SrN2 (space group I4/mmm) / DFT-r2SCAN / volume 15.2 Å³/atom
ZnTe (space group P6$_3$mc) / Stillinger-Weber (force field) / volume 28.4 Å³/atom; vs lab value: ZnTe (F-43m): volume 28.08 Å³/atom (diffraction)
CoRuSi$_2$ (space group P4mm), at a pressure of 6 GPa / PET-MAD-S 1.6 (machine-learned potential) / volume 11.7 Å³/atom
MgCd2STe2 (space group Imm2), +2% biaxial strain in the (100) plane / DFT (LDA) / volume 29.5 Å³/atom
zinc-blende ZnS (space group F-43m), +1.5% isotropic strain within the (110) plane / Stillinger-Weber (force field) / volume 20.0 Å³/atom; vs lab value: unstrained ZnS (F-43m): volume 19.84 Å³/atom (diffraction)
HfNF (space group F-43m) / PET-MAD-S 1.6+D3(BJ) (machine-learned potential) / volume 11.2 Å³/atom
Bi2TiAlO6 (space group P4/mmm) / DFT-r2SCAN / volume 11.5 Å³/atom
Ge$_2$As$_2$Te$_5$ (space group P-3m1) / rev-vdW-DF2 / volume 27.6 Å³/atom